Computed values

Ca3Ag3AsP2 (P-62c)
functional: r2SCAN+D3(BJ)-ATM
cell volume per atom: 20.1 Å³ per atom

AuZn3 (Pm-3m)
functional: GGA-PBE
cell volume per atom: 15.5 Å³ per atom
experimental value: AuZn3 (Pm-3n): volume 15.43 Å³/atom (diffraction)

ZrNbRu2Si2 (Pm), +2% equibiaxial strain in (010)
functional: r²SCAN
cell volume per atom: 15.5 Å³ per atom

ordered Ga0.5Al0.5N (R3m)
functional: r²SCAN
cell volume per atom: 11.7 Å³ per atom

ordered Mg0.5Cd0.5Te (R3m), -3% equibiaxial strain in (0001)
functional: GGA-PBEsol
cell volume per atom: 32.6 Å³ per atom

Zr4AgCu (C2/m), +1.5% uniaxial strain along [010]
functional: r²SCAN
cell volume per atom: 20.4 Å³ per atom

Sr2HfZrN4 (C2/m), +3% [100] uniaxial strain
functional: vdW-DF-C09
cell volume per atom: 14.5 Å³ per atom

monoclinic BaBiO3 (C2/m)
functional: GGA-PBE
cell volume per atom: 17.1 Å³ per atom
experimental value: volume 16.35 Å³/atom (diffraction)

K3ScCl6 (Fm-3m)
functional: r²SCAN
cell volume per atom: 31.3 Å³ per atom

ordered Sr0.5Ca0.5Mg2 (P63mc), -1.5% equibiaxial strain in (0001)
functional: GGA-PBEsol
cell volume per atom: 28.4 Å³ per atom

In2AlAsSb2 (P3m1), under an applied pressure of 4 GPa
functional: GGA-PBEsol
cell volume per atom: 28.6 Å³ per atom

Si6C5Ge (Cm), +1.6% [001] uniaxial strain
functional: CHGNet 0.3.0 (machine-learned potential)
cell volume per atom: 11.9 Å³ per atom

layered Li2MnO3 (C2/m), +1.6% uniaxial strain along [010]
functional: DFT-LDA
cell volume per atom: 7.9 Å³ per atom
experimental value: unstrained Li2MnO3 (C2/m): volume 8.24 Å³/atom (diffraction)

ZrSn2SiO8 (C2/m)
functional: GGA-PBE
cell volume per atom: 11.4 Å³ per atom

ScNbO4 (I-4m2)
functional: MACE-MPA-0 (machine-learned potential)
cell volume per atom: 13.7 Å³ per atom

InSbPAs (Pmm2)
functional: PET-MAD-S 1.6 (machine-learned potential)
cell volume per atom: 24.1 Å³ per atom